Calculated properties

* AgCuCoSn (space group F-43m, no. 216): LDA energy of formation 0.16 eV/atom
* W₂MoCrN₄ (space group P-3m1, no. 164), -1% [0001] uniaxial strain: SevenNet-0 (machine-learned potential) volume 9.9 Å³/atom
* Pb₂ZnSSe₂ (space group I-4m2, no. 119): PBEsol0 computed smallest direct gap 2.130 eV
* ordered In₀.₅GaAl₀.₅S₃ (space group R3, no. 146): PBEsol computed smallest direct gap 1.137 eV
* SnBi2S2Te2 (space group I-4m2): PBE volume 30.5 Å³/atom
* IrOS (space group P3m1, no. 156): vdW-DF lowest optical phonon at the zone centre (negative if imaginary) 308.0 cm⁻¹
* wurtzite InAs (space group P6₃mc, no. 186): PBE (remark: without LO-TO splitting) top optical phonon 202 cm-1; vs measured: InAs (P63mc): highest zone-centre phonon 217.2 cm⁻¹ (nanostructure, 78 K, Raman scattering)
* KLaZrNbO6 (space group F-43m): SevenNet-0 (machine-learned potential) volume 14.1 Å³/atom
* Rb₂KNbO₈ (space group I-42m, no. 121): r2SCAN energy of formation -1.57 eV/atom
* Hf₂TiCrN₄ (space group P2/m, no. 10): LDA computed band gap 0.00 eV
* CoAg (space group P-6m2, no. 187): PBE net moment 0.87 μB/atom
* ReCoNiAl (space group P4mm, no. 99): SevenNet-l3i5 (machine-learned potential) volume 12.4 Å³/atom
* In₂GaTe₂Se (space group Immm, no. 71): PBEsol energy of formation -0.30 eV/atom
* SiSe2 (space group P6222): PBE energy of formation -0.20 eV/atom; vs measured: SiSe2 (Ibam): formation enthalpy -180 kJ/mol, or -0.61 eV/atom (298 K, thermochemical tables)
* Ba₂PSbO₆ (space group Fm-3m, no. 225): MACE-MPA-0 (machine-learned potential) (remark: without LO-TO splitting) top optical phonon 648 cm-1
* AlB₂N₂P (space group Cm, no. 8): PET-OMat-S+D3(BJ) (machine-learned potential) volume 11.1 Å³/atom